First-principles data

Experimentally, MgPt3 (P4/mmm) has a volume of 14.00 Å³/atom (diffraction).
Task: estimate the DFT-PBEsol result for MgPt<sub>3</sub> (space group #69).
Answer: volume 15.1 Å³ per atom

Q: What does PET-OMat-S (machine-learned potential) give for GaAl<sub>2</sub>AsN<sub>2</sub> (space group #156)?
A: The volume is 14.3 Å³ per atom.

Q: What does BEEF-vdW give for Ag2La2ON3 (space group Pm)?
A: The volume is 15.8 Å³ per atom.

Task: estimate the DFT-PBEsol result for TaAsSe (space group #57).
Answer: volume 18.8 Å³ per atom